compound & symmetry & system & functional & remark & result & experiment \\
\hline
In3PSb2 & I4/mmm & at 3 GPa & LDA & - & computed band gap 0.0 eV & - \\
tetragonal PbBe2Ge2 & P4/nmm, no. 129 & +1.5% [100] uniaxial strain & PBEsol & - & strain energy 0.979 meV atom⁻¹; uniaxial stress (tension positive) 0.803 GPa & - \\
rock-salt zirconium(III) nitride & Fm-3m, no. 225 & biaxially strained by +3% in the (001) plane & PBEsol & - & average DOS within approximately ±0.2 eV of the Fermi level 0.349 states/eV per atom; mean Fermi velocity ⟨vF⟩ 9.661 10⁵ m/s & - \\
rhombohedral La2PtSiO6 & R-3, no. 148 & - & MACE-MPA-0 (machine-learned potential) & - & frequency of the lowest Γ-point optical mode (negative values denote imaginary frequencies) -76.66 cm^-1 & - \\
tetragonal Ti2MoW3Al10 & P4mm, no. 99 & - & PET-MAD-S 1.6 (machine-learned potential) & - & average volume per atom 15 Å3/atom & - \\
rhombohedral Sn5Ge2Si3 & R3m, no. 160 & - & PET-MAD-S 1.6 (machine-learned potential) & - & average volume per atom 28 Å3/atom & - \\
ZrSi2O6 & C222 & +1.5% biaxial strain in the (010) plane & rigid-ion Morse (force field) & - & average volume per atom 18 Å3/atom & - \\
cubic ZnTe (zinc telluride) & F-43m, no. 216 & - & PBEsol & - & average volume per atom 28 Å3/atom & volume 28.22 Å³/atom (diffraction) \\
delafossite AuAlO2 & R-3m, no. 166 & at 1.5 GPa & PBE+D3 & - & average volume per atom 11 Å3/atom & - \\
MgPbSe2 & P3m1 & - & GLLB-SC & - & directionally averaged hole effective mass (harmonic mean) 0.568 mₑ & - \\
HfVSe2Te2 & - & 2D slab & r2SCAN+rVV10 & - & net magnetic moment μ 0.2 μB per atom & - \\
monoclinic CrFeI4 & Cm, no. 8 & - & LAK & - & net magnetic moment μ 1.3 μB per atom & - \\
CdHgSSe & P3m1 & -2% biaxial strain in the (0001) plane & Stillinger-Weber (force field) & without LO-TO splitting & maximum zone-center phonon frequency (no LO-TO splitting) 351 cm^-1 & - \\
rhombohedral GeSi4 & R-3m, no. 166 & +0.75% [1-100] uniaxial strain & optB88-vdW & - & average volume per atom 21 Å3/atom & - \\
monoclinic PtPdNi2Si4 & Pm, no. 6 & +0.75% [010] uniaxial strain & PBE & - & a 5.405 Å; lattice parameter b 3.489 Å; length of lattice vector c 5.864 Å; volumetric mass density 7.978 g/cm³; average nearest-neighbour interatomic distance 2.363 Å; minimum distance from Pd to its nearest neighbors 2.357 Å & - \\
tetragonal CuAgBr2 & P-4m2, no. 115 & - & GW (G0W0 from PBE) & - & computed minimum direct band gap 1.069 eV & - \\